DFT results

With MACE-MPA-0 (machine-learned potential), we obtain for kesterite-type Cu2ZnSnS4 a volume per atom of 20.4 A^3/atom. Experimentally, Cu2ZnSnS4 (I-4) has a volume of 20.02 Å³/atom (293 K, diffraction). With vdW-DF-cx, we obtain for LiAgTa2O6 in R3, #146 a volume per atom of 11.5 A^3/atom. Calculations on Ga7AlN5As3 in P3m1, #156 ((0001) in-plane biaxial strain of -3%) with SevenNet-0 (machine-learned potential) yield a volume per atom of 15.3 A^3/atom. With optB88-vdW, we obtain for ZrTaSi in I4/mmm, #139 a volume per atom of 18.3 A^3/atom.